K4SrU3O12 (Im-3m): calculated and measured properties

Volume. Calculations give 16.88 Å³/atom with DFT (PBE), 16.48 Å³/atom with DFT (r2SCAN) and 16.3 Å³/atom with r²SCAN+rVV10. In the lab it is 16.23 Å³/atom (diffraction).